How well do first-principles methods describe C9H9Cl3 (P-1)?

### Volume
| source | value | notes |
|---|---|---|
| r²SCAN+rVV10 | 10.5 Å³/atom | calculated |
| lab | 11.35 Å³/atom | 262 K, diffraction |
| lab | 11.11 Å³/atom | 154 K, diffraction |
| lab | 11.01 Å³/atom | 118 K, diffraction |
| lab | 11.17 Å³/atom | 190 K, diffraction |